Computed values

## KAgHgS2 in I-4m2, no. 119
r2SCAN results
net magnetization: 0.00 μ_B/atom

## RbP4N7 in Pnma
r2SCAN+rVV10 results
cell volume per atom: 11.9 Å3/atom

## TlLaSe2 in P63/mmc
r2SCAN+rVV10 results
cell volume per atom: 31.8 Å3/atom

## Cu3Au-type VIr3
r2SCAN results
density: 18.85 g cm⁻³
formation energy with respect to competing phases: 19 meV atom⁻¹
cohesive energy (E_coh): 7.05 eV atom⁻¹
D(EF): 0.44 per eV per atom

## LiScGe in P-62m, no. 189
r2SCAN results
ΔHf: -0.74 eV atom⁻¹

## ordered Cs0.5K0.5BeVO4 in P-3m1, no. 164
r2SCAN+rVV10 results
ΔHf: -2.69 eV atom⁻¹

## Lu3Ni in Cmcm, no. 63
PBE results
ΔHf: -0.23 eV atom⁻¹

## RbCrH2O in C2
r2SCAN results
density: 3.67 g cm⁻³
formation energy with respect to competing phases: 92 meV atom⁻¹
cohesive energy (E_coh): 3.26 eV atom⁻¹

## rock-salt lithium bromide in Fm-3m, no. 225
r2SCAN0 results
net magnetization: 0.00 μ_B/atom

## CsPt3Pb in Pmmn, no. 59
r2SCAN results
cell volume per atom: 27.6 Å3/atom

## NaAgAl2Te4 in I-4, no. 82
r2SCAN+rVV10 results
net magnetization: 0.00 μ_B/atom

## ScPt2InAl in P42/mnm, no. 136
r2SCAN results
cell volume per atom: 17.7 Å3/atom

## Ag2AuCl5 in P-1
r2SCAN results
density: 4.80 g cm⁻³
formation energy with respect to competing phases: 65 meV atom⁻¹
cohesive energy (E_coh): 2.43 eV atom⁻¹

## CsVOF3 in P4bm, no. 100
r2SCAN+rVV10 results
cell volume per atom: 15.9 Å3/atom
experimental value: CsVOF3 (Pbam): volume = 17.16 Å³/atom (150 K, diffraction)

## CoFe3O6 in P-1, no. 2
HSE06 results
calculated smallest direct gap: 2.57 eV
density: 4.91 g cm⁻³
formation energy with respect to competing phases: 51 meV atom⁻¹

## potassium tetrafluoropalladate(II) in C2/m, no. 12
r2SCAN results
net magnetization: 0.00 μ_B/atom

## cadmium telluromolybdate in P-421m, no. 113
PBE results
density: 5.30 g cm⁻³
formation energy with respect to competing phases: -19 meV atom⁻¹
cohesive energy (E_coh): 4.64 eV atom⁻¹
experimental value: density = 5.682 g/cm³ (tetragonal, X-ray density)

## Mn4CoRhGe4 in Pmm2, no. 25
r2SCAN results
ΔHf: -0.25 eV atom⁻¹

## Cr2Te2I in Pnma, no. 62
r2SCAN+rVV10 results
net magnetization: 1.40 μ_B/atom

## UPtAs in P-3m1, no. 164, pH: 7
a Pourbaix diagram (r2SCAN, with tabulated energies of ions and oxides) results
aqueous decomposition free energy ΔG_pbx at 0 V and pH 7: 1.22 eV atom⁻¹
atomic fraction lost to dissolution or gas evolution at pH 7 and 0 V (excluding O and H): 0.0 %
PBR based on oxygen-containing solid products (pH 7, 0 V): 0.6

## RbBeP in P63/mmc, no. 194
LAK results
cell volume per atom: 22.6 Å3/atom

## Ca2LaNiO5 in P4/mbm
the learned potential PET-OMATPES, at its own relaxed structure and not DFT's results
volume after relaxation with a machine learning potential: 12.52 Å3/atom
MLIP formation energy (MLIP-relaxed structures): -2.690 eV atom⁻¹
ML-potential decomposition energy (negative if stable, all structures relaxed with the same potential): 118 meV atom⁻¹

## Mn2Sc2O7 in Fd-3m
r2SCAN+U results
G: 132 GPa
modulus of elasticity: 332 GPa

## Na2MnReO6 in P-1, no. 2
r2SCAN results
cell volume per atom: 10.6 Å3/atom